{"compound": "Ru2Co3Ni2", "space_group": "Cm, monoclinic", "method": "MACE-MPA-0 (machine-learned potential)", "lowest optical phonon frequency at Γ (imaginary shown as negative) [cm⁻¹]": 137.2}
{"compound": "SbSeCl", "space_group": "P3m1, trigonal", "method": "rVV10", "atomic volume [Å3/atom]": 29}
{"compound": "Mg2Ga", "space_group": "R32", "system": "neutral Mg vacancy (next to 6 Ga and 6 Mg), 24-atom cell, Ga-rich", "method": "r2SCAN", "remark": "doubtful", "formation enthalpy [eV]": 0.2}
{"compound": "AcLaTl2Te3Se", "space_group": "Pm, monoclinic", "method": "HSE06", "θ_D from elastic constants [K]": 149.7}
{"compound": "WTiO4", "space_group": "I41md, tetragonal", "system": "(110)-oriented surface, 4.7 Å film", "method": "PBEsol", "mean density of states in a window of roughly ±0.2 eV centred on E_F [states/eV per atom]": 0.454}
{"compound": "ordered Hg0.2Zn0.8S0.2Te0.8", "space_group": "Imm2, orthorhombic", "system": "(100)-oriented surface, 8.5 Å film", "method": "r2SCAN+D3(BJ)", "electron affinity (EA) [eV]": 3.7}
{"compound": "A15 Nb3Ir", "system": "W substitutional on Ir, 1 in 8", "method": "LDA (VWN)", "mean density of states in a window of roughly ±0.4 eV centred on E_F [states/eV per atom]": 0.781}
{"compound": "Ti4Mo2NiRh", "space_group": "P4/mmm, tetragonal", "method": "RPA@r2SCAN", "E_mix (ref. Ti2MoNi and Ti2MoRh, both Fm-3m) [meV per atom]": -17.64}
{"compound": "ordered AlP0.375As0.25Sb0.375", "space_group": "Cm, monoclinic", "system": "Si substitutional on As (site 1 of 2), 1 in 4", "method": "r2SCAN", "energy of substitution [eV]": 2.0}
{"compound": "orthorhombic beryllium silicon nitride", "system": "(010)-oriented surface, 8.6 Å film", "method": "HSE06", "calculated smallest direct gap [eV]": 4.914}
{"compound": "hafnium pentatelluride (HfTe5)", "space_group": "Cmcm, orthorhombic", "method": "r2SCAN+rVV10", "lattice constant a [Å]": 4.001, "lattice parameter b [Å]": 14.73, "lattice parameter c [Å]": 13.66, "measured": "a = 3.964, b = 14.443, c = 13.684 Å (10 K, powder diffraction, on the paper's own axes)"}
{"compound": "Mn3Ga", "system": "(10-10) film, about 9 Å thick", "method": "HSE06", "remark": "not the ground state", "calculated energy gap [eV]": 0.0}
{"compound": "Mg2ZnSi", "space_group": "Amm2, orthorhombic", "system": "(010)-oriented surface, 7.8 Å film", "method": "MS-PBEl", "remark": "doubtful: it includes the strain energy of another functional's geometry", "surface energy [J/m²]": 0.9}
{"compound": "InAl3P3As", "space_group": "Cm", "system": "(010) surface, 7.9 Å film", "method": "HSE06", "electron affinity (EA) [eV]": 4.0}
{"compound": "Sc6Al2O", "space_group": "Fm-3m", "method": "LDA", "remark": "doubtful: it includes the strain energy of another functional's geometry", "E_f [eV per atom]": -1.0}
{"compound": "Pd6SnBi2", "space_group": "Cm, monoclinic", "system": "Al substitutional on Sn, 1 in 4", "method": "optB88-vdW", "mean density of states in a window of roughly ±0.4 eV centred on E_F [states/eV per atom]": 0.410}
{"compound": "Cu3VS3Se", "space_group": "R3m", "system": "Sb substituting for S, 1 in 12", "method": "r2SCAN", "energy of substitution [eV]": 2.4}
{"compound": "La2PbI2", "space_group": "P-3m1", "system": "neutral Pb vacancy, 35-atom cell", "method": "HSE06+D3(BJ)", "calculated largest energy gap near the Fermi level [eV]": 0.391, "calculated energy gap between occupied and unoccupied states [eV]": 0.000}
{"compound": "Cu3ZnAl2", "space_group": "Imma, orthorhombic", "system": "neutral Al-on-Zn antisite defect, 24-atom cell", "method": "r2SCAN", "mean density of states in a window of roughly ±0.4 eV centred on E_F [states/eV per atom]": 0.190}
{"compound": "ordered CsCuS0.5Se0.5", "space_group": "Amm2, orthorhombic", "system": "(010)-oriented surface, 5.4 Å film", "method": "PET-OMat-S (machine-learned potential)", "surface energy [J/m²]": 0.2}
{"compound": "Zr5Ge3O", "space_group": "P63/mcm, hexagonal", "system": "neutral vacancy on the Zr sublattice (17-fold site), 36-atom cell, from the pure elements", "method": "SevenNet-0 (machine-learned potential)", "formation enthalpy [eV]": 2.3}
{"compound": "LaCuS2", "space_group": "R-3m, rhombohedral", "method": "PBEsol", "onset of the high-absorption region (α ≥ 10/μm) [eV]": 2.528, "589 nm reflectivity [%]": 22.84, "refractive index at 589 nm": 2.831, "extinction coefficient at 589 nm": 0.001, "refractive index at 193 nm": 1.786, "extinction coefficient at 193 nm": 1.827}
{"compound": "Mo5Sn", "space_group": "Cmmm, orthorhombic", "method": "AM05", "remark": "doubtful: it includes the strain energy of another functional's geometry", "E_f [eV per atom]": 0.2}
{"compound": "ordered Ta0.125Nb0.875As0.25P0.75", "space_group": "Cm, monoclinic", "system": "neutral vacancy on the Nb sublattice (site 2 of 7), 32-atom cell, from the pure elements", "method": "r2SCAN+SOC", "remark": "doubtful: it includes the strain energy of another functional's geometry", "formation enthalpy [eV]": 4.4}
{"compound": "ordered Mg0.2Cd0.4Hg0.4Se", "space_group": "I-4m2, tetragonal", "method": "WC", "atomic volume [Å3/atom]": 29}
{"compound": "ZrPdSn", "space_group": "Pnma, orthorhombic", "system": "(010)-oriented surface, 9.0 Å film", "method": "HSE06", "remark": "doubtful: it includes the strain energy of another functional's geometry", "surface energy [J/m²]": 1.5}
{"compound": "BaPdAg2In4", "space_group": "R-3m, rhombohedral", "system": "(10-10)-oriented surface, 6.7 Å film", "method": "r2SCAN", "WF [eV]": 3.7}
{"compound": "NiIn3", "space_group": "P42/mnm, tetragonal", "system": "(100)-oriented surface, 13.5 Å film", "method": "HSE06", "remark": "doubtful: it includes the strain energy of another functional's geometry", "surface energy [J/m²]": 0.7}
{"compound": "IrCo2Pt", "space_group": "P4/nmm, tetragonal", "system": "(100)-oriented surface, 7.4 Å film", "method": "r2SCAN", "mean density of states in a window of roughly ±0.2 eV centred on E_F [states/eV per atom]": 0.981, "spin polarization P close to the Fermi level [%]": -40.62, "highest spin moment of any atom [μ_B]": 2.154}
{"compound": "AgAuPdSn", "space_group": "P3m1", "system": "(11-20) surface, 7.7 Å film", "method": "TM", "WF [eV]": 4.4}
{"compound": "MgMoF6", "space_group": "R-3", "system": "neutral Mg-on-Mo antisite, 32-atom cell, from the pure elements", "method": "BLYP", "formation enthalpy [eV]": -1.2}
{"compound": "Ca2NiTe4O10Cl2", "space_group": "P-1, triclinic", "system": "Bi substitutional on Te (4-fold site), 1 in 8", "method": "HSE06", "lattice constant a [Å]": 5.437, "lattice parameter b [Å]": 7.303, "lattice parameter c [Å]": 8.825, "average distance from the dopant site to its 4 nearest neighbors [Å]": 2.227, "lattice volume change on a per-atom basis [%]": 0.380}